DFT results

* Mo3GeSi5 [Cm]: TPSS (remark: doubtful: it includes the strain energy of another functional's geometry) formation energy from the elements -0.50 eV atom⁻¹
* ordered Sc$_{0.75}$In$_{0.25}$N [P4/mmm, no. 123], +2% [100] uniaxial strain: PET-MAD-S 1.6 (machine-learned potential) atomic volume 11.8 Å3/atom
* rubidium tin tribromide [Pm$\bar{3}$m, no. 221], +1% biaxial strain in (111), no Poisson relaxation: PBE0 calculated minimum direct energy gap 2.203 eV
* CdSb [P63/mmc]: r2SCAN (remark: doubtful: it includes the strain energy of another functional's geometry) formation energy from the elements 0.11 eV atom⁻¹; vs expt.: CdSb (Pbca): formation enthalpy = -14 kJ/mol (298 K, thermochemical tables)
* VSi5C6 [P-4m2], +1.5% uniaxial strain along [001]: r2SCAN mean density of states in a window of roughly ±0.4 eV centred on E$_{F}$ 0.203 states/eV per atom
* ordered Sn$_{0.5}$Ge$_{2.5}$Pb$_{2}$ [I$\bar{4}$, no. 82]: rSCAN atomic volume 31.6 Å3/atom
* ordered SnS$_{0.5}$Se$_{0.5}$, sheet: HSE06 conduction band minimum below the vacuum level 3.12 eV
* VTaC$_{2}$ [R$\bar{3}$m, no. 166], +1.5% [0001] uniaxial strain: PBE calculated E$_{g}$ 0.00 eV
* LiSc$_{2}$Pt [Fm$\bar{3}$m, no. 225]: r2SCAN atomic volume 17.9 Å3/atom
* KSrZrNbO$_{6}$ [P4/nmm, no. 129], +2.25% isotropic strain within the (001) plane: PBEsol calculated minimum direct energy gap 0.999 eV
* BaCaHfZrO6 [Pmmm], at 3 GPa: PBEsol atomic volume 13.8 Å3/atom
* ordered Sc$_{0.875}$Ga$_{0.125}$N [P$\bar{6}$m2, no. 187]: PBEsol harmonic average of the effective mass of holes over crystal directions 0.309 m₀
* ordered W$_{0.25}$Mo$_{0.75}$S$_{2}$ [Imm2, no. 44], +2% biaxial strain in (010), no Poisson relaxation: PBE+D3(BJ) m$_{e}$* 0.64 m₀
* MgZn$_{5}$O$_{6}$ [P31m, no. 157], -1.5% isotropic strain within the (0001) plane: PBE m$_{e}$* 0.19 m₀
* ordered CoSi$_{0.5}$Ge$_{0.5}$ [P4/mmm, no. 123]: LDA (VWN) mean density of states in a window of roughly ±0.2 eV centred on E$_{F}$ 0.955 states/eV per atom, average Fermi velocity 2.734 10⁵ m/s, spin polarization around the Fermi energy -46.83 %, largest atomic spin magnetic moment 0.483 μ_B
* CoNiGeSi [Pmm2, no. 25], +0.8% [001] uniaxial strain: PBEsol longest Co bond length in the first coordination shell 2.962 Å, average transverse strain -0.253 %